DFT results

DFT (PBEsol) predicts that the ordered Ge$_{0.5}$Si$_{0.5}$O$_{2}$ (110) surface in I4$_{1}$md, tetragonal (4.3 Å slab) has a calculated band gap of 3.21 eV.

As measured, SnS2 (P-3m1) has a band gap of 2.27 eV (monolayer). PBE+D3 gives a 2D sheet of 2H-tin disulfide (3 layers thick) a calculated band gap of 1.31 eV.

When Si3N4 (amorphous) is measured, the band gap is 5.0 eV (298 K). HSE06@PBE predicts that β-silicon nitride has a calculated band gap of 5.75 eV.

HSE06@PBE predicts that SrPbZrHfO$_{6}$ in I-4, tetragonal has a calculated band gap of 4.76 eV.

Experiment gives InP (P63mc) a band gap of 1.42 eV (nanostructure, 300 K, photoluminescence). DFT (r2SCAN) gives the (11-20) surface of wurtzite InP in P63mc (4.2 Å film) a calculated band gap of 2.29 eV.

HSE06@PBE predicts that the ordered PbS$_{0.8}$Te$_{0.2}$ (110) surface in I4/m, tetragonal (6.7 Å slab) has a calculated band gap of 1.30 eV.

PBE+D3(BJ) predicts that a free-standing 2D crystal of monoclinic HfS₂Se₂Ta in P2/m (2-layer slab) has a calculated band gap of 0.00 eV.

DFT (PBE) gives the LuInO$_{3}$ (100) surface in C2/m, monoclinic (11.7 Å slab) a calculated band gap of 2.07 eV.

Measurements on PbS (Fm-3m) find a band gap of 0.4 eV (galena). LDA+SOC predicts that galena (PbS) in Fm-3m (remark: doubtful: the gap is so narrow that the bands may be crossed or inverted) has a calculated band gap of 0.12 eV.

DFT (PBE) predicts that the (11-20) surface of CaEu in P-6m2 (5.8 Å film) has a calculated band gap of 0.00 eV.

GW (G₀W₀@PBE) gives Li2TaNbO6 in R3 a calculated band gap of 5.04 eV.

In the lab, Mg0.25Zn0.75O (alloy, wurtzite, P63mc) shows a band gap of 3.8 eV (film, 300 K, optical absorption). DFT-LDA predicts that the ordered Mg$_{0.25}$Zn$_{0.75}$O (11-20) surface in R3m, rhombohedral (6.5 Å slab) has a calculated band gap of 1.66 eV.